When the cubic aluminium arsenide (110) surface (4.1 Å slab) is calculated with GGA-PBE, the calculated band gap is 1.9 eV. Experimentally, bulk AlAs (F-43m) has a band gap of 2.16 eV.

When the orthorhombic plumbous fluoride (001) surface (3.9 Å slab) is calculated with RPBE, the ionization potential is 6.6 eV.

When the AlCu (110) surface (P4/mmm) (7.9 Å slab) is calculated with GGA-PBE (remark: doubtful: it includes the strain energy of another functional's geometry), the surface energy is 1.0 J/m2.

When Cd$_{5}$ZnSe$_{6}$ (R3) is calculated with GGA-PBEsol, the lattice constant a is 7.344 Å and the lattice constant c is 20.78 Å.

When CoRu$_{3}$Si$_{8}$ (Pm-3m) is calculated with r²SCAN, the density of states within about 0.4 eV of the Fermi level is 0.438 states/eV per atom.

We ran GGA-PBE on the cubic zinc telluride (110) surface (4.3 Å slab) and found that its calculated smallest direct gap is 2.394 eV. Measurements on bulk ZnTe (cubic, F-43m) find a band gap of 2.25 eV (300 K).

We ran GGA-PBE on the HfTiGeSi$_{3}$ (100) surface (C2) (8.6 Å slab) (remark: doubtful: it includes the strain energy of another functional's geometry) and found that its surface energy is 1.6 J/m2.

We ran r2SCAN+D3(BJ) on In substituting for Si in Sn3GeSi2N8 (C2) (1 in 4) (remark: doubtful: the moment doesn't fit the electron count, so bands are partly filled on this k-mesh) and found that its net spin moment of the cell is 0.546 μB and its largest spin moment on one atom is 0.152 μB.

We ran GGA-PBEsol on a (100)-cut slab of tellurium (Te) (~11 Å thick, outermost Te replaced by Se) (remark: doubtful) and found that its work function is 5.0 eV.

We ran GGA-PBE on the LaFeSi (100) surface (P4/nmm) (12.1 Å slab) (remark: doubtful) and found that its density of states within about 0.2 eV of the Fermi level is 1.183 states/eV per atom.

We ran GGA-PBEsol on ordered Ge$_{0.25}$Sn$_{0.75}$O$_{2}$ (P2/m) and found that its calculated band gap is 0.9 eV.

We ran GGA-PBEsol on GaAlP2 (R3m) and found that its lattice constant a is 3.839 Å and its lattice constant c is 19.33 Å.